PBE gives InGaAl2O6 (#146) a hole conductivity effective mass (directional harmonic mean) of 1.874 mₑ. MS2 gives TaVO5 (#10) a formation enthalpy of -2.55 eV atom⁻¹. PET-OMat-S+D3(BJ) (machine-learned potential) gives 2H-GaAs ((0001) in-plane biaxial strain of -1.2%) a lowest zone-center optical phonon frequency (negative if imaginary) of 44.88 cm^-1. PBE+D3(BJ) gives MgO (Fm-3m) a mean atomic volume of 9.3 Å³/atom. Measurements on MgO (Fm-3m) find a volume of 9.44 Å³/atom (diffraction). optB88-vdW predicts that Ba3ZrTi2O9 (P4mm) (+2% uniaxial strain along [100]) has a computed VBM–CBM gap of 1.73 eV. PBE+D4 predicts that beta-InSe (P63/mmc) (at 2 GPa) has a modulus of rigidity (Hill average) of 18.02 GPa, an aggregate Young's modulus Y (VRH) of 47.18 GPa, a single-crystal elastic constant C11 of 72.79 GPa, a single-crystal elastic constant C12 of 30.39 GPa and a single-crystal elastic constant C13 of 23.43 GPa. PBEsol predicts that cubic SrSnO3 (#221) has a mean atomic volume of 13.9 Å³/atom. Experimentally, SrSnO3 (Pnma) has a volume of 13.13 Å³/atom (diffraction). PBE predicts that LiScAs2O7 (#5) (+2.4% uniaxial deformation along [100]) has a computed minimum direct band gap of 3.643 eV.